Relaxed structures from a DFT study of Fe on C's site in Si2CN4 (Aea2)

They can include metastable forms and reference structures, such as a clean host or a free molecule. Learned potentials proposed many of the starting structures, and made any amorphous part.

A periodic cell (C11FeN48Si24, charge -1, atomic moments summing to 2.7 μB), relaxed in r2SCAN with forces of up to 0.29 eV/Å left:
84
Lattice="10.9346 0 0 5.4673 -6.963 -7.2743 5.4673 6.963 -7.2743" pbc="T T T"
C 16.372 0.014 -14.342
Fe 10.198 -0.041 -13.349
C 19.451 0.135 -12.264
N 19.814 -1.092 -12.142
C 13.681 0.042 -11.87
N 13.88 -1.148 -11.83
N 18.675 1.029 -11.821
N 13.494 1.232 -11.83
Si 7.687 -4.123 -9.711
Si 13.166 -4.14 -9.706
Si 10.429 -2.845 -9.725
Si 15.9 -2.842 -9.688
Si 11.442 2.839 -9.73
Si 16.916 2.792 -9.711
Si 8.698 4.123 -9.729
Si 14.198 4.137 -9.698
C 10.922 -0.001 -9.553
N 10.798 -1.202 -9.524
C 16.444 -0.03 -9.468
N 11.045 1.2 -9.538
N 16.336 -1.231 -9.445
N 16.547 1.169 -9.417
N 7.495 3.164 -8.957
N 12.953 3.174 -8.967
N 15.687 3.72 -8.962
N 10.218 3.787 -8.959
N 11.652 -3.78 -8.949
N 17.104 -3.829 -8.933
N 8.918 -3.176 -8.948
N 14.375 -3.172 -8.947
Si 11.481 -4.145 -7.276
Si 8.764 -2.799 -7.277
Si 14.189 -2.819 -7.269
Si 7.678 2.814 -7.283
Si 13.108 2.792 -7.295
Si 15.891 4.095 -7.277
Si 10.385 4.158 -7.287
Si 5.975 -4.114 -7.221
N 10.999 -5.748 -7.05
C 8.296 0.026 -7.065
C 13.526 -0.049 -7.079
N 13.398 1.146 -7.082
N 8.221 1.228 -7.051
N 8.39 -1.175 -7.019
N 13.62 -1.249 -7.02
N 5.469 5.637 -6.994
N 10.801 5.776 -7.036
N 5.395 -5.541 -6.601
N 13.015 -3.866 -6.537
N 7.537 -3.743 -6.54
N 10.287 -3.14 -6.53
N 15.744 -2.975 -6.549
N 6.145 3.018 -6.543
N 11.601 3.186 -6.537
N 14.362 3.663 -6.538
N 8.866 3.833 -6.533
Si 13.101 -4.262 -4.856
Si 7.66 -4.108 -4.869
Si 6.049 2.757 -4.854
Si 11.492 2.867 -4.851
Si 8.742 4.184 -4.852
Si 14.28 4.162 -4.901
Si 4.887 -2.798 -4.845
Si 10.41 -2.789 -4.844
N 10.767 -1.152 -4.582
C 10.991 0.033 -4.598
N 11.222 1.218 -4.56
C 5.459 -0.027 -4.508
N 5.838 1.116 -4.512
N 5.083 -1.169 -4.429
N 11.608 -3.779 -4.106
N 6.161 -3.702 -4.109
N 3.406 -3.301 -4.109
N 8.882 -3.144 -4.113
N 7.538 3.21 -4.102
N 12.98 3.334 -4.092
N 4.799 3.67 -4.099
N 10.248 3.785 -4.098
N 2.839 -1.204 -2.253
C 2.734 -0.002 -2.295
N 2.648 1.204 -2.312
C 8.221 -0.002 -2.191
N 8.087 1.197 -2.186
N 8.344 -1.2 -2.138

A periodic cell (C11FeN48Si24, charge -1, atomic moments summing to 4.3 μB), relaxed in r2SCAN with forces of up to 0.35 eV/Å left:
84
Lattice="10.9346 0 0 5.4673 -6.963 -7.2743 5.4673 6.963 -7.2743" pbc="T T T"
C 16.374 0.017 -14.33
Fe 10.44 -0.205 -13.47
N 19.714 -1.05 -12.187
C 19.189 0.041 -11.963
C 13.684 0.032 -11.86
N 13.924 -1.15 -11.837
N 18.727 1.131 -11.75
N 13.457 1.216 -11.801
Si 7.669 -4.121 -9.71
Si 13.165 -4.138 -9.703
Si 15.897 -2.86 -9.695
Si 10.417 -2.832 -9.718
Si 16.916 2.789 -9.73
Si 11.438 2.856 -9.724
Si 8.689 4.139 -9.71
Si 14.206 4.13 -9.701
N 10.746 -1.18 -9.525
N 16.341 -1.246 -9.474
C 10.909 0.017 -9.534
C 16.455 -0.047 -9.522
N 16.584 1.148 -9.523
N 11.06 1.213 -9.502
N 8.905 -3.179 -8.953
N 14.369 -3.161 -8.952
N 7.493 3.148 -8.963
N 12.947 3.197 -8.966
N 15.674 3.658 -8.965
N 10.212 3.799 -8.955
N 11.647 -3.768 -8.95
N 17.093 -3.833 -8.933
Si 11.476 -4.132 -7.277
Si 8.727 -2.829 -7.277
Si 14.193 -2.774 -7.279
Si 7.692 2.763 -7.288
Si 13.13 2.823 -7.299
Si 15.981 4.036 -7.289
Si 10.376 4.156 -7.282
Si 5.915 -4.136 -7.206
N 13.544 -1.22 -7.083
C 8.311 -0.008 -7.091
C 13.525 -0.013 -7.098
N 8.326 1.198 -7.123
N 13.471 1.189 -7.06
N 5.779 5.475 -7.087
N 11.057 -5.75 -7.026
N 8.318 -1.211 -7.007
N 10.76 5.784 -7.025
N 5.249 -5.489 -6.6
N 15.747 -2.867 -6.569
N 14.391 3.713 -6.559
N 7.513 -3.783 -6.543
N 13.012 -3.83 -6.535
N 10.263 -3.148 -6.537
N 6.145 2.851 -6.542
N 11.618 3.206 -6.538
N 8.863 3.802 -6.53
Si 13.104 -4.154 -4.855
Si 7.634 -4.123 -4.872
Si 4.897 -2.77 -4.862
Si 10.378 -2.78 -4.856
Si 11.501 2.865 -4.858
Si 14.281 4.15 -4.919
Si 8.736 4.172 -4.855
Si 6.038 2.741 -4.84
N 10.708 -1.136 -4.615
C 10.994 0.036 -4.623
N 11.289 1.207 -4.583
N 5.112 -1.16 -4.393
C 5.437 -0.003 -4.413
N 5.757 1.156 -4.337
N 6.144 -3.699 -4.105
N 11.605 -3.74 -4.118
N 3.409 -3.244 -4.104
N 8.864 -3.154 -4.118
N 7.527 3.209 -4.1
N 12.986 3.353 -4.099
N 4.807 3.732 -4.114
N 10.241 3.758 -4.106
C 2.724 0.006 -2.291
N 2.646 1.211 -2.337
N 2.831 -1.194 -2.229
C 8.249 0.002 -2.188
N 8.086 1.198 -2.188
N 8.403 -1.193 -2.133

A periodic cell (C11FeN48Si24, charge +1, atomic moments summing to 1 μB), relaxed in r2SCAN with forces of up to 0.18 eV/Å left:
84
Lattice="10.9346 0 0 5.4673 -6.963 -7.2743 5.4673 6.963 -7.2743" pbc="T T T"
C 16.357 0.026 -14.309
Fe 10.444 -0.151 -13.464
N 19.894 -0.957 -12.286
C 19.258 0.092 -12.026
C 13.676 0.011 -11.854
N 13.834 -1.184 -11.847
N 18.751 1.143 -11.807
N 13.511 1.206 -11.795
Si 13.153 -4.154 -9.698
Si 7.695 -4.105 -9.738
Si 10.426 -2.821 -9.707
Si 15.884 -2.849 -9.7
Si 11.429 2.838 -9.72
Si 16.935 2.779 -9.743
Si 14.181 4.145 -9.708
Si 8.698 4.159 -9.714
N 10.768 -1.182 -9.494
C 16.466 -0.051 -9.501
C 10.904 0.017 -9.499
N 16.612 1.144 -9.521
N 11.022 1.217 -9.465
N 16.344 -1.249 -9.428
N 17.096 -3.856 -8.952
N 8.905 -3.166 -8.953
N 14.363 -3.17 -8.955
N 7.493 3.174 -8.961
N 12.947 3.186 -8.975
N 15.683 3.671 -8.98
N 10.22 3.82 -8.966
N 11.637 -3.781 -8.949
Si 5.99 -4.094 -7.256
Si 11.455 -4.136 -7.275
Si 8.734 -2.823 -7.277
Si 14.184 -2.801 -7.288
Si 7.713 2.763 -7.299
Si 13.089 2.798 -7.31
Si 15.889 3.885 -7.316
Si 10.376 4.175 -7.289
C 8.245 -0.029 -7.061
C 13.589 -0.017 -7.062
N 8.231 1.176 -7.096
N 13.463 1.18 -7.064
N 11.019 -5.739 -6.995
N 8.266 -1.232 -6.972
N 13.701 -1.216 -7
N 10.763 5.791 -7.002
N 5.481 5.496 -6.944
N 5.325 -5.585 -6.624
N 14.367 3.701 -6.553
N 7.528 -3.834 -6.541
N 13 -3.83 -6.541
N 10.262 -3.125 -6.537
N 15.726 -3.063 -6.546
N 6.164 2.959 -6.532
N 11.605 3.21 -6.545
N 8.861 3.805 -6.537
Si 13.074 -4.111 -4.861
Si 10.375 -2.739 -4.861
Si 11.499 2.887 -4.863
Si 8.732 4.154 -4.855
Si 14.296 4.183 -4.914
Si 7.666 -4.144 -4.847
Si 4.906 -2.81 -4.844
Si 6.037 2.748 -4.821
N 10.727 -1.108 -4.597
C 11.015 0.065 -4.606
N 11.32 1.234 -4.558
N 5.172 -1.192 -4.498
C 5.439 -0.02 -4.507
N 5.698 1.154 -4.438
N 6.142 -3.766 -4.121
N 11.588 -3.726 -4.117
N 3.405 -3.249 -4.107
N 8.861 -3.128 -4.12
N 7.536 3.172 -4.1
N 12.98 3.433 -4.103
N 4.815 3.759 -4.116
N 10.241 3.777 -4.104
N 2.665 1.229 -2.389
C 2.739 0.025 -2.329
N 2.817 -1.178 -2.236
C 8.249 -0.002 -2.151
N 8.424 -1.195 -2.079
N 8.084 1.192 -2.148

A periodic cell (C11FeN48Si24, charge +1, atomic moments summing to 2.8 μB), relaxed in r2SCAN with forces of up to 0.31 eV/Å left:
84
Lattice="10.9346 0 0 5.4673 -6.963 -7.2743 5.4673 6.963 -7.2743" pbc="T T T"
C 16.357 0.029 -14.309
Fe 10.504 -0.216 -13.367
N 19.864 -0.979 -12.258
C 19.24 0.079 -12.007
C 13.67 0.014 -11.856
N 13.812 -1.184 -11.849
N 18.749 1.141 -11.799
N 13.503 1.208 -11.798
Si 7.689 -4.106 -9.739
Si 13.147 -4.149 -9.697
Si 10.418 -2.82 -9.707
Si 15.884 -2.845 -9.7
Si 11.43 2.841 -9.713
Si 16.929 2.791 -9.736
Si 14.179 4.148 -9.706
Si 8.696 4.161 -9.715
N 10.767 -1.18 -9.505
C 10.901 0.019 -9.499
C 16.449 -0.039 -9.493
N 11.017 1.219 -9.465
N 16.591 1.157 -9.513
N 16.328 -1.238 -9.422
N 17.094 -3.852 -8.956
N 8.897 -3.159 -8.956
N 14.361 -3.171 -8.957
N 7.493 3.176 -8.96
N 12.951 3.183 -8.973
N 15.683 3.697 -8.974
N 10.219 3.824 -8.965
N 11.63 -3.777 -8.95
Si 5.989 -4.135 -7.265
Si 11.448 -4.131 -7.275
Si 8.726 -2.816 -7.279
Si 14.186 -2.814 -7.287
Si 7.707 2.781 -7.296
Si 13.097 2.795 -7.307
Si 15.89 3.96 -7.312
Si 10.384 4.176 -7.288
C 8.226 -0.019 -7.057
C 13.607 -0.022 -7.058
N 8.193 1.185 -7.082
N 13.476 1.175 -7.062
N 11.016 -5.735 -6.996
N 8.266 -1.222 -6.977
N 13.728 -1.22 -6.993
N 5.713 5.477 -6.993
N 10.769 5.793 -6.999
N 5.392 -5.649 -6.685
N 14.36 3.724 -6.564
N 7.524 -3.825 -6.546
N 12.991 -3.831 -6.537
N 10.255 -3.12 -6.537
N 15.72 -3.111 -6.545
N 6.156 3.001 -6.528
N 11.607 3.204 -6.542
N 8.869 3.804 -6.536
Si 7.66 -4.138 -4.854
Si 13.07 -4.111 -4.856
Si 4.907 -2.823 -4.852
Si 10.37 -2.741 -4.86
Si 11.494 2.883 -4.859
Si 8.727 4.155 -4.856
Si 14.286 4.171 -4.916
Si 6.03 2.752 -4.821
N 10.718 -1.11 -4.594
C 11.004 0.062 -4.603
N 11.306 1.232 -4.555
N 5.176 -1.197 -4.536
C 5.435 -0.024 -4.538
N 5.686 1.152 -4.467
N 6.14 -3.77 -4.115
N 11.583 -3.728 -4.115
N 3.406 -3.251 -4.106
N 8.855 -3.128 -4.118
N 7.531 3.172 -4.1
N 12.98 3.418 -4.109
N 4.809 3.759 -4.115
N 10.238 3.785 -4.107
N 2.673 1.233 -2.383
C 2.745 0.029 -2.329
N 2.826 -1.174 -2.246
N 8.063 1.192 -2.151
N 8.418 -1.191 -2.064
C 8.235 0 -2.148

A periodic cell (C11FeN48Si24, charge +1, atomic moments summing to 4.1 μB), relaxed in r2SCAN with forces of up to 0.15 eV/Å left:
84
Lattice="10.9346 0 0 5.4673 -6.963 -7.2743 5.4673 6.963 -7.2743" pbc="T T T"
C 16.384 0.017 -14.31
Fe 10.119 -0.047 -13.347
N 19.692 -1.063 -12.186
C 13.676 0.003 -11.873
C 19.138 0.026 -11.941
N 13.84 -1.19 -11.846
N 13.5 1.195 -11.829
N 18.79 1.158 -11.804
Si 13.162 -4.152 -9.707
Si 7.699 -4.117 -9.724
Si 10.435 -2.828 -9.713
Si 15.89 -2.824 -9.713
Si 11.454 2.825 -9.714
Si 16.936 2.818 -9.717
Si 14.195 4.146 -9.702
Si 8.727 4.155 -9.711
N 10.799 -1.191 -9.52
C 10.925 0.008 -9.502
C 16.427 -0.009 -9.493
N 11.03 1.209 -9.453
N 16.565 1.188 -9.503
N 16.302 -1.208 -9.436
N 11.646 -3.784 -8.953
N 17.113 -3.801 -8.965
N 8.914 -3.16 -8.963
N 14.377 -3.177 -8.958
N 7.518 3.17 -8.967
N 12.979 3.158 -8.974
N 10.249 3.816 -8.967
N 15.716 3.765 -8.962
Si 6.016 -4.119 -7.288
Si 11.462 -4.14 -7.28
Si 8.744 -2.815 -7.285
Si 14.206 -2.823 -7.288
Si 7.713 2.789 -7.297
Si 13.114 2.783 -7.304
Si 15.898 4.032 -7.287
Si 10.407 4.164 -7.288
C 8.232 -0.016 -7.055
N 8.177 1.188 -7.059
N 11.037 -5.747 -6.996
N 8.286 -1.22 -6.993
N 13.786 -1.225 -6.983
C 13.63 -0.03 -7.043
N 13.462 1.161 -7.04
N 10.807 5.78 -7.001
N 5.372 -5.66 -6.882
N 5.429 5.657 -6.882
N 7.541 -3.823 -6.55
N 14.373 3.706 -6.552
N 13.004 -3.831 -6.537
N 10.27 -3.132 -6.538
N 15.735 -3.134 -6.54
N 6.177 3.061 -6.545
N 11.622 3.186 -6.541
N 8.891 3.803 -6.542
Si 7.675 -4.151 -4.861
Si 13.086 -4.086 -4.853
Si 4.936 -2.823 -4.852
Si 10.377 -2.759 -4.86
Si 11.492 2.857 -4.86
Si 14.271 4.111 -4.899
Si 8.742 4.154 -4.862
Si 6.045 2.77 -4.85
N 5.238 -1.202 -4.55
N 10.708 -1.13 -4.592
C 5.469 -0.021 -4.574
C 10.981 0.045 -4.6
N 5.694 1.159 -4.529
N 11.263 1.217 -4.547
N 6.153 -3.793 -4.119
N 11.602 -3.726 -4.108
N 3.427 -3.234 -4.108
N 8.872 -3.153 -4.111
N 7.542 3.17 -4.108
N 12.986 3.336 -4.103
N 4.814 3.749 -4.117
N 10.255 3.789 -4.115
C 2.749 0.017 -2.284
N 2.651 1.22 -2.301
N 2.851 -1.184 -2.227
C 8.217 -0.007 -2.168
N 8.067 1.188 -2.165
N 8.363 -1.203 -2.092

A periodic cell (C11FeN48Si24, charge +2, atomic moments summing to 2 μB), relaxed in r2SCAN with forces of up to 0.12 eV/Å left:
84
Lattice="10.9346 0 0 5.4673 -6.963 -7.2743 5.4673 6.963 -7.2743" pbc="T T T"
C 16.423 0.009 -14.327
N 19.282 -1.188 -11.917
N 13.806 -1.147 -11.884
C 19.154 0.012 -11.915
N 19.041 1.212 -11.886
C 13.728 0.056 -11.844
N 13.656 1.261 -11.741
Si 7.678 -4.161 -9.693
Si 13.089 -4.087 -9.704
Si 10.386 -2.762 -9.683
Si 15.836 -2.815 -9.705
Si 17.023 2.731 -9.725
Si 11.494 2.847 -9.68
Si 8.747 4.153 -9.672
Si 14.278 4.17 -9.667
N 16.801 1.093 -9.453
N 16.041 -1.187 -9.356
N 10.66 -1.123 -9.405
C 10.976 0.042 -9.412
C 16.42 -0.048 -9.439
N 11.298 1.204 -9.359
N 11.616 -3.72 -8.931
N 17.112 -3.699 -8.938
N 14.37 -3.29 -8.917
N 8.896 -3.214 -8.933
N 7.536 3.181 -8.92
N 12.976 3.364 -8.919
N 15.721 3.572 -8.933
N 10.256 3.771 -8.932
N 5.63 5.491 -7.473
N 16.123 -5.597 -7.376
Si 11.46 -4.125 -7.26
Si 5.996 -4.046 -7.272
Si 8.722 -2.853 -7.258
Si 14.181 -2.806 -7.266
Si 7.749 2.754 -7.26
Si 13.136 2.848 -7.274
Si 15.92 3.857 -7.259
Si 10.413 4.157 -7.263
N 11.136 -5.762 -7.054
N 13.813 -1.175 -7.081
C 13.687 0.024 -7.127
N 8.234 1.157 -7.054
N 13.566 1.224 -7.136
N 8.263 -1.254 -6.982
C 8.249 -0.049 -7.048
N 10.801 5.777 -7.007
N 7.509 -3.854 -6.501
N 12.978 -3.764 -6.514
N 10.233 -3.183 -6.498
N 15.712 -3.129 -6.491
N 6.196 2.978 -6.482
N 11.637 3.188 -6.511
N 8.895 3.799 -6.515
N 14.398 3.764 -6.505
Si 8.738 4.191 -4.853
Si 7.696 -4.121 -4.801
Si 13.156 -4.131 -4.847
Si 4.942 -2.801 -4.799
Si 10.433 -2.786 -4.838
Si 6.008 2.788 -4.782
Si 11.471 2.833 -4.837
Si 14.215 4.149 -4.828
N 10.898 -1.185 -4.582
C 10.979 0.019 -4.601
N 5.36 -1.19 -4.544
C 5.479 0.006 -4.502
N 11.058 1.221 -4.536
N 5.609 1.201 -4.383
N 6.158 -3.798 -4.09
N 11.628 -3.806 -4.102
N 3.421 -3.155 -4.08
N 8.88 -3.039 -4.079
N 7.526 3.213 -4.09
N 13.001 3.166 -4.093
N 4.807 3.827 -4.093
N 10.255 3.823 -4.103
N 7.828 1.125 -2.31
C 8.309 0.054 -2.17
N 2.969 -1.177 -2.125
C 2.695 -0.007 -2.145
N 2.392 1.162 -2.09
N 8.929 -1.017 -1.885
Fe 10.168 -0.158 -0.583

A periodic cell (C11FeN48Si24, atomic moments summing to 3.5 μB), relaxed in r2SCAN with forces of up to 0.24 eV/Å left:
84
Lattice="10.9346 0 0 5.4673 -6.963 -7.2743 5.4673 6.963 -7.2743" pbc="T T T"
C 16.408 0 -14.329
N 13.836 -1.154 -11.864
N 19.296 -1.192 -11.943
C 13.705 0.044 -11.857
C 19.15 0.005 -11.913
N 13.6 1.247 -11.772
N 18.998 1.198 -11.838
Si 7.664 -4.122 -9.702
Si 13.097 -4.137 -9.724
Si 10.397 -2.793 -9.706
Si 15.847 -2.834 -9.702
Si 16.981 2.741 -9.716
Si 11.469 2.85 -9.706
Si 14.273 4.142 -9.667
Si 8.724 4.163 -9.698
C 16.405 -0.05 -9.465
C 10.959 0.027 -9.46
N 16.804 1.085 -9.475
N 10.733 -1.158 -9.445
N 16.007 -1.185 -9.398
N 11.19 1.21 -9.411
N 10.239 3.79 -8.952
N 11.616 -3.76 -8.943
N 17.115 -3.7 -8.948
N 14.36 -3.301 -8.941
N 8.897 -3.177 -8.947
N 7.528 3.18 -8.948
N 12.961 3.303 -8.948
N 15.714 3.591 -8.943
Si 5.945 -4.131 -7.276
Si 11.456 -4.135 -7.266
Si 8.71 -2.841 -7.268
Si 14.185 -2.823 -7.286
Si 7.713 2.773 -7.281
Si 13.138 2.829 -7.292
Si 15.949 4.012 -7.273
Si 10.402 4.146 -7.277
C 13.605 -0.011 -7.158
N 16.122 -5.618 -7.136
N 13.684 -1.215 -7.139
C 8.267 -0.023 -7.06
N 8.253 1.183 -7.076
N 13.511 1.191 -7.137
N 11.085 -5.766 -7.036
N 8.293 -1.228 -6.981
N 5.626 5.565 -7.029
N 10.816 5.765 -7.022
N 7.497 -3.829 -6.529
N 12.98 -3.799 -6.525
N 10.234 -3.176 -6.514
N 15.72 -3.043 -6.533
N 6.171 2.961 -6.526
N 11.625 3.175 -6.53
N 14.389 3.733 -6.534
N 8.883 3.803 -6.529
Si 13.138 -4.149 -4.851
Si 11.473 2.835 -4.85
Si 14.222 4.141 -4.875
Si 8.732 4.183 -4.862
Si 7.665 -4.125 -4.84
Si 4.923 -2.79 -4.845
Si 10.409 -2.802 -4.842
Si 6.004 2.789 -4.832
N 10.857 -1.192 -4.591
C 10.976 0.009 -4.612
N 11.094 1.208 -4.561
N 5.315 -1.187 -4.486
C 5.462 0.007 -4.496
N 5.62 1.2 -4.417
N 6.14 -3.78 -4.111
N 11.61 -3.811 -4.109
N 3.405 -3.16 -4.104
N 8.86 -3.073 -4.093
N 7.518 3.203 -4.109
N 12.994 3.19 -4.11
N 4.796 3.799 -4.109
N 10.247 3.802 -4.111
N 7.842 1.098 -2.332
N 2.909 -1.172 -2.163
C 2.712 0.017 -2.18
C 8.278 0.001 -2.167
N 2.514 1.206 -2.147
N 8.813 -1.092 -1.883
Fe 10.127 -0.158 -0.431

A periodic cell (C11FeN48Si24, charge -1, atomic moments summing to 4.4 μB), relaxed in r2SCAN with forces of up to 0.29 eV/Å left:
84
Lattice="10.9346 0 0 5.4673 -6.963 -7.2743 5.4673 6.963 -7.2743" pbc="T T T"
C 16.429 0.012 -14.33
Fe 20.873 0.233 -13.525
N 19.216 1.12 -12.14
N 13.862 -1.178 -11.864
C 13.693 0.015 -11.894
N 13.523 1.208 -11.846
C 19.116 -0.049 -11.718
N 19.177 -1.212 -11.433
Si 7.743 -4.075 -9.779
Si 11.46 2.822 -9.766
Si 13.192 -4.16 -9.718
Si 10.459 -2.816 -9.731
Si 15.941 -2.817 -9.717
N 10.92 1.217 -9.655
Si 16.951 2.852 -9.681
Si 14.199 4.112 -9.696
Si 8.761 4.184 -9.738
C 10.92 0.011 -9.573
N 10.902 -1.191 -9.458
N 16.225 -1.161 -9.453
C 16.402 0.029 -9.443
N 16.571 1.227 -9.378
N 11.68 -3.785 -8.966
N 17.178 -3.748 -8.98
N 14.424 -3.21 -8.974
N 8.954 -3.138 -8.959
N 12.987 3.08 -8.995
N 7.547 3.213 -8.975
N 10.278 3.82 -8.985
N 15.731 3.843 -8.926
Si 6.07 -4.235 -7.309
Si 11.507 -4.135 -7.294
Si 14.283 -2.873 -7.295
Si 8.791 -2.787 -7.288
N 12.88 0.87 -7.34
Si 13.037 2.562 -7.336
Si 7.7 2.866 -7.295
Si 10.437 4.152 -7.301
C 13.427 -0.191 -7.17
Si 15.701 3.967 -7.181
N 5.723 -5.84 -7.083
C 8.26 0.039 -7.059
N 8.098 1.235 -7.061
N 11.085 -5.751 -7.011
N 13.942 -1.259 -6.959
N 8.424 -1.156 -7
N 10.844 5.776 -7.032
N 7.587 -3.763 -6.553
N 13.036 -3.822 -6.552
N 15.793 -3.188 -6.561
N 11.611 3.155 -6.556
N 10.319 -3.139 -6.534
N 14.376 3.092 -6.493
N 6.207 3.223 -6.537
N 8.917 3.832 -6.549
N 15.227 5.342 -6.283
Si 14.34 4.22 -5.052
Si 13.196 -4.187 -4.88
Si 7.717 -4.127 -4.887
Si 4.973 -2.807 -4.901
Si 6.057 2.83 -4.864
Si 11.542 2.846 -4.86
Si 8.784 4.163 -4.863
Si 10.466 -2.815 -4.849
C 5.51 0.004 -4.654
N 5.256 -1.173 -4.602
N 10.876 -1.2 -4.55
C 11.01 0.005 -4.594
N 5.771 1.178 -4.645
N 11.144 1.203 -4.58
N 13.049 3.246 -4.168
N 11.674 -3.843 -4.113
N 6.21 -3.728 -4.14
N 3.466 -3.216 -4.126
N 8.948 -3.188 -4.104
N 7.582 3.174 -4.116
N 4.825 3.741 -4.097
N 10.301 3.809 -4.124
C 2.803 0.052 -2.276
N 2.707 1.251 -2.274
N 2.913 -1.154 -2.238
N 8.237 -1.243 -2.209
C 8.161 -0.039 -2.218
N 8.062 1.164 -2.163

A periodic cell (C11FeN48Si24, charge -2, atomic moments summing to 1.9 μB), relaxed in r2SCAN with forces of up to 0.29 eV/Å left:
84
Lattice="10.9346 0 0 5.4673 -6.963 -7.2743 5.4673 6.963 -7.2743" pbc="T T T"
C 16.423 -0.019 -14.344
Fe 11.661 0.022 -13.326
C 13.274 -0.17 -12.32
N 12.984 1.093 -12.128
C 19.113 -0.051 -11.858
N 19.284 -1.243 -11.823
N 14.116 -1.01 -11.818
N 18.9 1.137 -11.802
Si 7.674 -4.12 -9.706
Si 13.175 -4.124 -9.734
Si 10.433 -2.848 -9.731
Si 15.889 -2.778 -9.71
Si 11.444 2.836 -9.731
Si 16.899 2.866 -9.678
Si 14.183 4.12 -9.705
Si 8.711 4.15 -9.707
N 10.84 -1.208 -9.557
C 10.947 -0.005 -9.568
C 16.341 0.052 -9.457
N 11.045 1.198 -9.514
N 16.219 -1.144 -9.403
N 16.465 1.253 -9.429
N 11.657 -3.795 -8.952
N 17.131 -3.682 -8.966
N 8.924 -3.17 -8.961
N 14.379 -3.177 -8.954
N 12.955 3.157 -8.95
N 10.223 3.777 -8.953
N 7.495 3.191 -8.949
N 15.703 3.859 -8.922
Si 11.481 -4.166 -7.28
Si 6.002 -4.135 -7.284
Si 8.765 -2.788 -7.288
Si 14.2 -2.847 -7.276
Si 7.68 2.836 -7.27
Si 13.096 2.773 -7.28
Si 10.389 4.138 -7.279
Si 15.891 4.152 -7.192
N 5.612 -5.699 -7.122
N 8.504 -1.132 -7.092
C 13.554 -0.063 -7.067
C 8.361 0.061 -7.096
N 10.891 5.741 -7.069
N 11.037 -5.778 -7.03
N 13.643 -1.265 -7.025
N 13.438 1.135 -7.047
N 8.255 1.261 -7.048
N 6.129 2.977 -6.558
N 13.005 -3.865 -6.527
N 7.514 -3.638 -6.527
N 10.277 -3.179 -6.531
N 15.729 -3.052 -6.547
N 11.577 3.129 -6.528
N 14.325 3.69 -6.541
N 8.862 3.866 -6.536
N 5.372 5.554 -6.461
Si 7.595 -4.193 -4.902
Si 4.896 -2.77 -4.866
Si 6.053 2.8 -4.855
Si 14.223 4.107 -4.885
Si 8.756 4.302 -4.854
Si 13.13 -4.195 -4.839
Si 10.372 -2.859 -4.842
Si 11.456 2.808 -4.836
N 10.639 -1.204 -4.566
N 5.083 -1.116 -4.554
C 10.876 -0.019 -4.59
N 11.102 1.166 -4.565
C 5.48 0.021 -4.537
N 5.874 1.158 -4.452
N 11.626 -3.768 -4.091
N 6.146 -3.655 -4.091
N 8.889 -3.324 -4.087
N 3.404 -3.214 -4.102
N 12.987 3.158 -4.119
N 7.53 3.294 -4.11
N 4.767 3.67 -4.098
N 10.257 3.8 -4.107
N 8.249 -1.213 -2.293
C 8.184 -0.006 -2.289
N 8.088 1.197 -2.265
N 2.874 -1.184 -2.193
C 2.735 0.016 -2.212
N 2.622 1.215 -2.202

A periodic cell (C11FeN48Si24, charge -3, atomic moments summing to 2.9 μB), relaxed in r2SCAN with forces of up to 0.45 eV/Å left:
84
Lattice="10.9346 0 0 5.4673 -6.963 -7.2743 5.4673 6.963 -7.2743" pbc="T T T"
C 16.357 0.04 -14.307
Fe 11.624 -0.385 -13.376
C 13.109 0.124 -12.256
N 13.303 -1.172 -12.2
N 13.737 1.164 -11.786
N 18.805 1.207 -11.756
C 19.075 0.024 -11.703
N 19.277 -1.154 -11.555
N 15.696 -2.955 -11.391
Si 7.697 -4.032 -9.797
Si 13.182 -4.162 -9.699
Si 10.439 -2.868 -9.708
Si 15.896 -2.751 -9.679
Si 11.453 2.78 -9.725
Si 16.929 2.924 -9.676
Si 8.765 4.203 -9.726
Si 14.169 4.115 -9.642
N 10.875 -1.231 -9.472
C 10.912 -0.026 -9.523
N 10.93 1.183 -9.495
C 16.374 0.089 -9.428
N 16.579 1.279 -9.431
N 16.17 -1.099 -9.343
N 17.134 -3.728 -8.98
N 7.527 3.267 -8.958
N 10.27 3.811 -8.965
N 11.671 -3.8 -8.922
N 8.935 -3.167 -8.931
N 14.386 -3.197 -8.94
N 12.972 3.058 -8.947
N 15.715 3.87 -8.898
Si 6.08 -4.353 -7.305
Si 8.742 -2.816 -7.264
Si 13.033 2.614 -7.269
Si 7.708 2.837 -7.296
Si 10.394 4.165 -7.283
N 5.853 -5.966 -7.151
Si 11.472 -4.115 -7.244
Si 14.271 -2.916 -7.248
N 12.961 0.909 -7.168
N 8.239 1.229 -7.175
Si 15.775 4.003 -7.152
C 13.46 -0.184 -7.069
C 8.3 0.027 -7.125
N 11.01 -5.724 -6.984
N 8.373 -1.172 -7.029
N 10.77 5.804 -7.038
N 13.93 -1.286 -6.917
N 7.559 -3.763 -6.5
N 13.001 -3.836 -6.504
N 15.771 -3.304 -6.544
N 10.287 -3.09 -6.503
N 6.19 3.028 -6.538
N 11.586 3.204 -6.535
N 14.354 3.258 -6.486
N 8.888 3.824 -6.534
N 4.662 5.334 -6.161
Si 14.478 4.372 -5.07
Si 4.99 -2.903 -4.895
Si 8.648 4.31 -4.874
Si 7.747 -4.22 -4.841
Si 13.126 -4.131 -4.812
Si 10.389 -2.695 -4.82
Si 6.062 2.756 -4.833
Si 11.485 3.004 -4.824
N 5.358 -1.263 -4.656
N 10.705 -1.037 -4.597
C 5.582 -0.081 -4.623
C 10.876 0.166 -4.576
N 5.824 1.097 -4.532
N 11.032 1.361 -4.509
N 13.005 3.365 -4.156
N 6.198 -3.826 -4.104
N 11.636 -3.632 -4.07
N 3.462 -3.193 -4.113
N 8.897 -3.127 -4.063
N 7.577 3.164 -4.095
N 4.809 3.63 -4.048
N 2.651 1.268 -2.377
C 2.792 0.078 -2.314
N 2.965 -1.122 -2.231
N 8.072 1.164 -2.153
N 8.197 -1.247 -2.08
C 8.156 -0.039 -2.135
